formula	symmetry	case	functional	volume [Å^3/atom]	expt.
Nb5Pd4P4	I4/m	-	PBE	15.2	volume = 14.86 Å³/atom (295 K, diffraction)
Cd₂PtY	Pmmn	spin polarisation off	r2SCAN	21.6	-
VLiRb₂O₄	Cmc2₁	-	r2SCAN+rVV10	16.5	volume = 17.05 Å³/atom (diffraction)
AlK₂RbO₃	C2/m	-	r2SCAN	17.9	-